Simulation summary

Pb2MnTeO6 [Fm-3m] by PBEsol+DMFT at 600 K, paramagnetic → max. local √⟨m_z²⟩ (DMFT) 4.79 μ_B, largest PM-state long-lived site magnetic moment along one axis calculated with DMFT 4.8 μ_B, paramagnetic bandgap Eg calculated with DMFT 2.1 eV
Sr2MnGaO5 [Ima2] by PBEsol+DMFT at 600 K, paramagnetic → max. local √⟨m_z²⟩ (DMFT) 3.97 μ_B, largest PM-state long-lived site magnetic moment along one axis calculated with DMFT 3.9 μ_B, paramagnetic bandgap Eg calculated with DMFT 1.3 eV
Tl₄MnBr₆ [Im-3m] by PBEsol+DMFT at 600 K, paramagnetic → max. local √⟨m_z²⟩ (DMFT) 4.87 μ_B, largest PM-state long-lived site magnetic moment along one axis calculated with DMFT 4.9 μ_B, paramagnetic bandgap Eg calculated with DMFT 2.9 eV
CdCl2-type NiCl₂ [R-3m] by PBEsol+DMFT at 600 K, paramagnetic → max. local √⟨m_z²⟩ (DMFT) 1.90 μ_B, largest PM-state long-lived site magnetic moment along one axis calculated with DMFT 1.9 μ_B, paramagnetic bandgap Eg calculated with DMFT 4.3 eV; vs experiment: band gap 4.7 eV (single crystal, 100 K, photoconductivity)
Ni₃TeO₆ [R3] by PBEsol+DMFT at 600 K, paramagnetic → max. local √⟨m_z²⟩ (DMFT) 1.92 μ_B, largest PM-state long-lived site magnetic moment along one axis calculated with DMFT 1.9 μ_B, paramagnetic bandgap Eg calculated with DMFT 2.8 eV; vs experiment: band gap 2.6 eV (single crystal, optical transmittance)
paraelectric hexagonal YMnO₃ [P6₃/mmc] by PBEsol+DMFT at 600 K, paramagnetic → max. local √⟨m_z²⟩ (DMFT) 4.00 μ_B, largest PM-state long-lived site magnetic moment along one axis calculated with DMFT 3.9 μ_B, paramagnetic bandgap Eg calculated with DMFT 1.3 eV; vs experiment: YMnO3 (hexagonal, P63cm): optical gap 1.28 eV (single crystal, 298 K, absorption edge)
ZnMnGa₄Se₈ [P-4] by PBEsol+DMFT at 600 K, paramagnetic → max. local √⟨m_z²⟩ (DMFT) 4.80 μ_B, largest PM-state long-lived site magnetic moment along one axis calculated with DMFT 4.8 μ_B, paramagnetic bandgap Eg calculated with DMFT 1.8 eV
Pt₃VO₈ [C2/m] by PBEsol+DMFT at 600 K, paramagnetic → max. local √⟨m_z²⟩ (DMFT) 1.61 μ_B, largest PM-state long-lived site magnetic moment along one axis calculated with DMFT 1.0 μ_B
La2Fe2O3S2 [I4/mmm] by PBEsol+DMFT at 600 K, paramagnetic → max. local √⟨m_z²⟩ (DMFT) 3.82 μ_B, largest PM-state long-lived site magnetic moment along one axis calculated with DMFT 3.8 μ_B, paramagnetic bandgap Eg calculated with DMFT 2.2 eV
FeTiTaO6 [P42nm] by PBEsol+DMFT at 600 K, paramagnetic → max. local √⟨m_z²⟩ (DMFT) 4.71 μ_B, largest PM-state long-lived site magnetic moment along one axis calculated with DMFT 4.7 μ_B, paramagnetic bandgap Eg calculated with DMFT 2.3 eV
KDy2NiO5 [C2/m] by PBEsol+DMFT at 600 K, paramagnetic (remark: 4f moments left out; 4f levels left out) → max. local √⟨m_z²⟩ (DMFT) 1.80 μ_B, largest PM-state long-lived site magnetic moment along one axis calculated with DMFT 1.7 μ_B, paramagnetic bandgap Eg calculated with DMFT 0.6 eV
Na2MnGeO4 [Pc] by PBEsol+DMFT at 600 K, paramagnetic → max. local √⟨m_z²⟩ (DMFT) 4.85 μ_B, largest PM-state long-lived site magnetic moment along one axis calculated with DMFT 4.8 μ_B, paramagnetic bandgap Eg calculated with DMFT 3.6 eV